Calculated properties

Within DFT-PBEsol, Li2TaNbO6 in C2 (+2% biaxial strain in the (100) plane, other dimensions held) is found to have a theoretical smallest direct gap of 3.894 eV. parkerite-type Pd3Bi2Se2 (+1% biaxial strain in the (010) plane) was studied in DFT-PBEsol, where its density of states within about 0.4 eV of the Fermi level equals 0.333 states/eV per atom, its energy relative to the unstrained cell equals 1.125 meV/atom and its mean in-plane stress, positive in tension equals 0.912 GPa. ZrTi3Si3Ge in Pm was studied in PET-OMAD-S (machine-learned potential), where its bulk modulus equals 138 GPa. Within DFT-PBE, K3TeF in Pm-3m (+1.2% biaxial strain in the (001) plane) is found to have a mean electron mass of 0.28 electron masses. Within DFT-PBEsol, tetragonal zirconium oxysulfide in P4/nmm is found to have a lowest optical phonon at the zone centre (negative if imaginary) of 169.4 cm⁻¹. Within DFT-PBEsol, ordered Ge0.25Si0.75O2 in C2 (+1% biaxial strain in the (001) plane) is found to have a hole mass (harmonic mean over directions) of 2.384 m_e, an energy relative to the unstrained cell of 0.219 meV/atom and a mean in-plane stress, positive in tension of 0.513 GPa. Within DFT-PBE, aluminum tantalate in I4_1md (+3% biaxial strain in the (001) plane, other dimensions held) is found to have a mean distance to the nearest neighbour of 1.938 Å, a shortest distance from O to its first shell of neighbours of 1.931 Å and a longest distance from O to its first shell of neighbours of 2.066 Å. rutile TiO2 in P42/mnm (+3.6% biaxial strain in the (001) plane) was studied in DFT-PBEsol, where its volume equals 10.9 Å³ per atom. In experiments on unstrained TiO2 (P42/mnm), the volume is 10.41 Å³/atom (diffraction). Within WC, LaYAl2O6 in P4/mmm (remark: doubtful: it includes the strain energy of another functional's geometry) is found to have an energy of formation of -3.33 eV per atom. CSi2O6 in C2 was studied in DFT-PBEsol, where its mean electron mass equals 0.53 electron masses. Within DFT (LDA), Fe3Se4 in C2/m (spins alternating (010) planes) is found to have a volume of 14.7 Å³ per atom. Experimentally, Fe3Se4 (C2/m) has a volume of 17.70 Å³/atom (diffraction). Within revPBE+D3(BJ), In2AlN3 in P-3m1 (at 8 GPa) is found to have a volume of 10.8 Å³ per atom.